DFT results

Q: What does PBEsol give for HfTaAg (space group P4/nmm)?
A: The electronic density of states near the Fermi level (within about 0.2 eV) is 0.834 states/eV per atom, the Voigt–Reuss–Hill shear modulus is 62.33 GPa, the Hill-averaged Young's modulus is 164.4 GPa, the elastic stiffness coefficient c11 is 206.9 GPa, the elastic stiffness coefficient c12 is 121.3 GPa and the elastic stiffness coefficient c13 is 126.1 GPa.

Task: estimate the LDA result for WPdNi2 (space group I-4m2).
Answer: electronic density of states near the Fermi level (within about 0.2 eV) 0.633 states/eV per atom and average Fermi velocity 3.423 10⁵ m/s

Task: estimate the PBEsol+SOC result for ScNbRu4 (space group F-43m).
Answer: electronic density of states near the Fermi level (within about 0.2 eV) 1.099 states/eV per atom

Task: estimate the r²SCAN+SOC result for TiC (space group P-6m2).
Answer: electronic density of states near the Fermi level (within about 0.2 eV) 0.174 states/eV per atom

Task: estimate the HSE06 result for TiVC (space group P21/m).
Answer: electronic density of states near the Fermi level (within about 0.2 eV) 0.494 states/eV per atom

Q: What does HSE06 give for ZrRh2Li (space group P4/mmm) (+3.6% shear strain between [110] and [001])?
A: The electronic density of states near the Fermi level (within about 0.2 eV) is 0.350 states/eV per atom, the average Fermi velocity is 6.524 10⁵ m/s, the E_strained − E_unstrained is 3.836 meV/atom and the shear stress component is 2.351 GPa.

Q: What does MS-B86bl give for SrScAg2 (space group P4/mmm) (remark: doubtful: the average over energy may be far from the value at the Fermi level itself, and can even change the other way)?
A: The electronic density of states near the Fermi level (within about 0.2 eV) is 0.814 states/eV per atom.

Task: estimate the r²SCAN+SOC result for Hf2Mo (space group I4/mmm).
Answer: electronic density of states near the Fermi level (within about 0.2 eV) 1.291 states/eV per atom

Task: estimate the r²SCAN+SOC result for CrB-type NbB (+4.5% shear deformation between [001] and [010]).
Answer: electronic density of states near the Fermi level (within about 0.2 eV) 0.228 states/eV per atom, average Fermi velocity 6.054 10⁵ m/s, E_strained − E_unstrained 14.43 meV/atom and shear stress component 8.950 GPa

Q: What does LDA give for Y6SnGeC2 (space group Fm-3m)?
A: The electronic density of states near the Fermi level (within about 0.2 eV) is 0.381 states/eV per atom.

Q: What does AM05 give for Nb2AuC (space group R-3m)?
A: The electronic density of states near the Fermi level (within about 0.2 eV) is 0.505 states/eV per atom and the average Fermi velocity is 4.722 10⁵ m/s.

Q: What does HSE06 give for Zr2PtAu (space group P4/mmm)?
A: The electronic density of states near the Fermi level (within about 0.2 eV) is 0.829 states/eV per atom and the average Fermi velocity is 5.952 10⁵ m/s.

Task: estimate the r2SCAN result for TiNbAl6 (space group P4/mmm).
Answer: electronic density of states near the Fermi level (within about 0.2 eV) 0.269 states/eV per atom

Q: What does optB86b-vdW give for CaMn2Sb2 (space group P21/m)?
A: The electronic density of states near the Fermi level (within about 0.2 eV) is 0.761 states/eV per atom, the spin polarization near the Fermi level is -10.71 % and the largest on-site spin moment is 2.452 Bohr magnetons.
In experiments on CaMn2Sb2 (trigonal CaAl2Si2-type, P-3m1), the ordered moment is 2.8 μB (for Mn, neutron diffraction).

Q: What does HSE06+D3(BJ) give for ZrTaSnS6 (space group P3m1) (under 3 GPa pressure)?
A: The electronic density of states near the Fermi level (within about 0.2 eV) is 0.220 states/eV per atom.

Q: What does LDA give for AgSn2 (space group Fm-3m) (in the unit cell of CuSn2) (remark: doubtful)?
A: The electronic density of states near the Fermi level (within about 0.2 eV) is 0.435 states/eV per atom and the average Fermi velocity is 11.23 10⁵ m/s.

Q: What does HSE06 give for W3Mo (space group Cmmm)?
A: The electronic density of states near the Fermi level (within about 0.2 eV) is 0.340 states/eV per atom and the average Fermi velocity is 8.472 10⁵ m/s.

Q: What does v2-sregTM give for BaIrH6 (space group R-3m)?
A: The electronic density of states near the Fermi level (within about 0.2 eV) is 0.591 states/eV per atom, the spin polarization near the Fermi level is -90.96 % and the largest on-site spin moment is 0.875 Bohr magnetons.

Task: estimate the PBEsol+SOC result for HfPtAg (space group I4mm).
Answer: electronic density of states near the Fermi level (within about 0.2 eV) 0.349 states/eV per atom

Task: estimate the PBEsol result for D022 VAl3 (space group I4/mmm) (+2.25% shear deformation between [100] and [001]).
Answer: electronic density of states near the Fermi level (within about 0.2 eV) 0.251 states/eV per atom, average Fermi velocity 2.002 10⁵ m/s, E_strained − E_unstrained 2.440 meV/atom and shear stress component 2.415 GPa

Q: What does LDA give for Sr2RuAgN (space group P4/mmm)?
A: The electronic density of states near the Fermi level (within about 0.2 eV) is 0.387 states/eV per atom.

Task: estimate the AM05 result for Zr3HfSi4 (space group Pm).
Answer: electronic density of states near the Fermi level (within about 0.2 eV) 0.257 states/eV per atom

Task: estimate the r2SCAN result for Lu3FeSb (space group P4/mmm) (in the unit cell of La3FeSb).
Answer: electronic density of states near the Fermi level (within about 0.2 eV) 1.065 states/eV per atom

Q: What does HSEsol give for Fe2Co3Ge (space group P-3m1)?
A: The electronic density of states near the Fermi level (within about 0.2 eV) is 0.112 states/eV per atom, the spin polarization near the Fermi level is 99.88 % and the largest on-site spin moment is 3.295 Bohr magnetons.